Computed values

Experimentally, FeS (P-62c) has a volume of 15.10 Å³/atom (diffraction). When iron monosulfide (FeS) (Pnma, No. 62) is calculated with r2SCAN, the volume is 19.2 Å³/atom.

Measurements on LiCrO2 (R-3m) find a volume of 8.76 Å³/atom (diffraction). When lithium chromite (LiCrO2) (Fd-3m, No. 227) is calculated with HSE06, the volume is 8.7 Å³/atom.